tetragonal In₂AuTi in #123, under uniaxial strain of -3.6% in the [001] direction
functional: hybrid DFT (HSE06)
calculated bandgap: 0.00 eV

orthorhombic Zn₂CdSSe₂ in #44
functional: PBE0-1/3
calculated bandgap: 3.46 eV

hexagonal MnGeN₂ in #194, lattice fixed to that of CoGeN₂
functional: DFT (LDA)
calculated bandgap: 0.00 eV
experimental value: unstrained MnGeN2 (Pna21): band gap = 2.5 eV (powder, diffuse reflectance)

trigonal YMgSiGe₂ in #156
functional: DFT-PBEsol
calculated bandgap: 0.00 eV

rhombohedral AlGaB₂N₄ in #160, +2% (0001) biaxial strain
functional: BLYP
calculated bandgap: 3.18 eV

Ba2N2Br in C2/c, -2.4% uniaxial strain along [100]
functional: r2SCAN+SOC
calculated bandgap: 0.00 eV

chalcopyrite GaCuS₂
functional: HSEsol
calculated bandgap: 2.20 eV
experimental value: band gap = 2.4 eV (chalcopyrite, 300 K)

orthorhombic Pd₂NbZr₇ in #38
functional: WC
calculated bandgap: 0.00 eV

tetragonal YLaMg in #107, [110]–[001] shear strain: +1.12%
functional: HSE12
calculated bandgap: 0.00 eV

cubic PtAg₇ in #225
functional: MS2
calculated bandgap: 0.00 eV

tetragonal PdNb₂ in #129, at a pressure of 2 GPa
functional: HSE12s
calculated bandgap: 0.00 eV

monoclinic Cd₂Sn₂SeTe₃ in #6
functional: DFT (r2SCAN)
calculated bandgap: 0.75 eV

ZrGe in Cmcm
functional: HISS+SOC
calculated bandgap: 0.00 eV
experimental value: ZrGe (Pnma): band gap = 0 eV (metallic, no gap)

monoclinic HgAgPS₄ in #7
functional: hybrid DFT (HSE06)
calculated bandgap: 2.58 eV
experimental value: band gap = 2.63 eV (optical band gap)

triclinic ZnAgCuSiSTe₃ in #1
functional: hybrid DFT (HSE06)
calculated bandgap: 1.16 eV

tetragonal ZnAgAu₂ in #123, at a pressure of 16 GPa
functional: DFT-PBEsol
calculated bandgap: 0.00 eV